Computed values

Zn2SeS [P3m1], neutral S vacancy (site 2 of 2), 32-atom cell by HSE06@PBE → calculated largest energy gap near the Fermi level 2.305 eV, calculated E_LUMO − E_HOMO 2.305 eV
15R-silicon carbide [R3m], B_C (site 2 of 5), 1 in 20 by GFN1-xTB (tight binding) → calculated largest energy gap near the Fermi level 1.706 eV, calculated E_LUMO − E_HOMO 0.000 eV; vs measured: undoped SiC (15R, R3m): band gap = 2.99 eV
AlYScN₃ [P3m1] by DFT-HSE06 → calculated largest energy gap near the Fermi level 1.274 eV, calculated E_LUMO − E_HOMO 1.274 eV
Al₂YLaO₆ [Imm2], Hg_Al, 1 in 8 by DFT (LDA) → calculated largest energy gap near the Fermi level 3.369 eV, calculated E_LUMO − E_HOMO 0.119 eV
CdMgTe₂ [R3m], neutral Te_Mg, 28-atom cell by DFT (LDA) → calculated largest energy gap near the Fermi level 0.630 eV, calculated E_LUMO − E_HOMO 0.630 eV
polar orthorhombic hafnium oxide [Pca2₁] by DFT-PBEsol → calculated largest energy gap near the Fermi level 4.340 eV, calculated E_LUMO − E_HOMO 4.340 eV; vs measured: HfO2 (phase not stated): band gap = 5.65 eV (300 K)
AlZnScO₄ [Imma] by PBE0 → calculated largest energy gap near the Fermi level 6.119 eV, calculated E_LUMO − E_HOMO 6.119 eV
strontium lanthanum aluminate [I4mm], Pb_Al, 1 in 5 by DFT-PBEsol → calculated largest energy gap near the Fermi level 2.215 eV, calculated E_LUMO − E_HOMO 0.187 eV
Ga2AlAs3 [Imm2] by HSE06@PBE → calculated largest energy gap near the Fermi level 1.627 eV, calculated E_LUMO − E_HOMO 1.627 eV
Ga4Se3S [P3m1], Hg substituting for Ga (site 2 of 8), 4.17% Hg by rev-vdW-DF2 → calculated largest energy gap near the Fermi level 0.440 eV, calculated E_LUMO − E_HOMO 0.000 eV
TiPN₃ [Amm2], neutral Hᵢ, 30-atom cell by DFT-PBE → calculated largest energy gap near the Fermi level 0.783 eV, calculated E_LUMO − E_HOMO 0.000 eV
beta-gallium(III) selenide [Cc], neutral Va_Se (site 2 of 3), 30-atom cell by HSE06@PBE → calculated largest energy gap near the Fermi level 2.006 eV, calculated E_LUMO − E_HOMO 2.006 eV; vs measured: undoped Ga2Se3 (β, Cc): band gap = 2.04 eV (77 K, indirect, electroabsorption)
GaIn₃Se₂S₂ [P3m1], P_S (site 2 of 2), 1 in 8 by PBE0 → calculated largest energy gap near the Fermi level 0.885 eV, calculated E_LUMO − E_HOMO 0.000 eV
zinc-blende magnesium selenide [F-43m], Al_Mg, 12.5% Al by r2SCAN+D3(BJ) → calculated largest energy gap near the Fermi level 2.744 eV, calculated E_LUMO − E_HOMO 0.000 eV; vs measured: undoped MgSe (zinc blende, F-43m): band gap = 4.05 eV (300 K)
Zn₂MgO₃ [P6₃mc] by r2SCAN0 → calculated largest energy gap near the Fermi level 4.079 eV, calculated E_LUMO − E_HOMO 4.079 eV; vs measured: Zn2MgO3 (alloy, P63mc): band gap = 3.99 eV (film, optical transmission)
Al₃InO₆ [R3], neutral Va_O (4-fold site), 40-atom cell by DFT-PBE → calculated largest energy gap near the Fermi level 2.552 eV, calculated E_LUMO − E_HOMO 2.552 eV
ZnCd₃Te₄ [P-43m], Ga_Zn, 1 in 4 by DFT-PBEsol → calculated largest energy gap near the Fermi level 0.515 eV, calculated E_LUMO − E_HOMO 0.000 eV
SnHfSi₂O₈ [I-4m2], neutral Sn_Si (site 2 of 2), 36-atom cell by HSE06@PBE → calculated largest energy gap near the Fermi level 4.090 eV, calculated E_LUMO − E_HOMO 4.090 eV
γ-HAlO₂ [Cmc2₁], neutral Va_O (4-fold site), under +0.8% of biaxial strain in the (010) plane, 32-atom cell by HSE06@PBE → calculated largest energy gap near the Fermi level 4.444 eV, calculated E_LUMO − E_HOMO 4.444 eV
W4SSe7 [Pm] by DFT (LDA) → calculated largest energy gap near the Fermi level 0.793 eV, calculated E_LUMO − E_HOMO 0.793 eV
KAuF4 [I4/mcm] by rSCAN → calculated largest energy gap near the Fermi level 2.697 eV, calculated E_LUMO − E_HOMO 2.697 eV
SnZrBa₂O₆ [Fm-3m] by HSE06@PBE → calculated largest energy gap near the Fermi level 6.011 eV, calculated E_LUMO − E_HOMO 6.011 eV; vs measured: BaZr0.5Sn0.5O3 (alloy, Pm-3m): band gap = 4.2 eV (UV-vis diffuse reflectance at room temperature)
calcium magnesium silicide [Pnma], neutral Va_Si, 24-atom cell by DFT-PBEsol → calculated largest energy gap near the Fermi level 0.259 eV, calculated E_LUMO − E_HOMO 0.000 eV; vs measured: undoped CaMgSi (Pnma): band gap = 0.26 eV (photoemission)
AlGaIn₂N₄ [Cm], neutral Va_Al, 32-atom cell by DFT-PBE → calculated largest energy gap near the Fermi level 0.227 eV
zinc-blende GaAs [F-43m], Si substituting for As, 25% Si by DFT-PBEsol → calculated largest energy gap near the Fermi level 0.594 eV, calculated E_LUMO − E_HOMO 0.000 eV; vs measured: undoped GaAs (sphalerite, F-43m): band gap = 1.43 eV (at Γ)
GaAl4As5 [Imm2] by DFT-PBEsol → calculated largest energy gap near the Fermi level 1.296 eV, calculated E_LUMO − E_HOMO 1.296 eV
Zr2MoWO10 [Cm] by HSE06@PBE → calculated largest energy gap near the Fermi level 2.391 eV, calculated E_LUMO − E_HOMO 2.391 eV
half-Heusler PtScSb [F-43m], Au_Pt, 1 in 8 by mBJ → calculated largest energy gap near the Fermi level 0.658 eV, calculated E_LUMO − E_HOMO 0.000 eV
Tl2SiF6 [Fm-3m] by DFT-PBEsol → calculated largest energy gap near the Fermi level 4.785 eV, calculated E_LUMO − E_HOMO 4.785 eV
Zn₂HgCdS₄ [P3m1], neutral Zn_Cd, 32-atom cell by DFT-HSE06 → calculated largest energy gap near the Fermi level 1.827 eV, calculated E_LUMO − E_HOMO 1.827 eV
Al₄PAs₃ [Amm2], neutral Hᵢ, 32-atom cell by DFT-PBE → calculated largest energy gap near the Fermi level 1.241 eV, calculated E_LUMO − E_HOMO 0.000 eV
Ge₉Si [Cm] by revPBE → calculated largest energy gap near the Fermi level 0.493 eV, calculated E_LUMO − E_HOMO 0.493 eV